Computed values

When the manganese tin oxide MnSnO4 in P-421m is calculated with r2SCAN+U, the heat of formation is -1.85 eV per atom. We ran r2SCAN+rVV10 on the cesium copper neptunium telluride CsCuNpTe3 in Cmcm and found that its heat of formation is -1.02 eV per atom. We ran PBEsol+DMFT at 600 K on KLiNi2O4 in C2/m (double counting: following, kelvin: 600) and found that its magnetic-ion share of the DOS at whichever edge of that gap has the smaller share is 48 %. When the Sc-Rh-Ga compound ScRhGa2 in Cmcm is calculated with r²SCAN, the theoretical density is 7.23 g/cm³, the decomposition energy ΔE_d (compound minus competing phases) is 25 meV per atom, the atomisation energy per atom is 4.60 eV per atom and the N(E_F) is 0.57 per eV per atom. When RaBaPbTeO6 in I-4 is calculated with HSE06 with spin-orbit coupling, the E_g,dir − E_g (HSE06+SOC) is 1.18 eV and the E_g(HSE06) − E_g(HSE06+SOC) is 0.18 eV. We ran r²SCAN on Mg2SiS4 in I-4 and found that its theoretical density is 2.18 g/cm³ and its atomisation energy per atom is 4.08 eV per atom. When TlLu2SCl5 in P-1 is calculated with GGA-PBE, the atomic volume is 33.2 Å3/atom. We ran GGA-PBE on ordered Sn0.5Ge0.5Se in Pmc21 and found that its calculated min. direct gap is 1.04 eV. When RbZnSb in P213 is calculated with r²SCAN, the theoretical density is 4.52 g/cm³, the decomposition energy ΔE_d (compound minus competing phases) is 103 meV per atom and the atomisation energy per atom is 2.00 eV per atom. When CsC8P in P21/m is calculated with r2SCAN+rVV10, the magnetic moment is 0.00 μB/atom. We ran r²SCAN on Mg3P2 in Ia-3 and found that its calculated band gap is 1.97 eV. Measurements on it find a band gap of 1.6 eV (approximate value). We ran GGA-PBE on RuOCl2 in Immm and found that its theoretical density is 3.55 g/cm³, its decomposition energy ΔE_d (compound minus competing phases) is -64 meV per atom, its atomisation energy per atom is 3.97 eV per atom and its N(E_F) is 0.25 per eV per atom. We ran r²SCAN on Ra2MgWO6 in Fm-3m and found that its magnetic moment is 0.00 μB/atom. When the cesium vanadium telluride CsVTe3 in P63/mmc is calculated with GGA-PBE, the atomic volume is 36.3 Å3/atom. We ran PBEsol+U+V (U and V by linear response) on the rubidium copper fluoride RbCuF4 in I4/mcm (element: Cu) and found that its largest atomic magnetic moment from PBEsol+U+V is 1.11 Bohr magnetons. We ran r2SCAN linear response, Monte Carlo on Mn2SnS4 in Cmmm (transition: Néel) and found that its Néel temperature from linear-response theory is 182 K. As measured, it has a Néel temperature of 152 K (by magnetic measurements).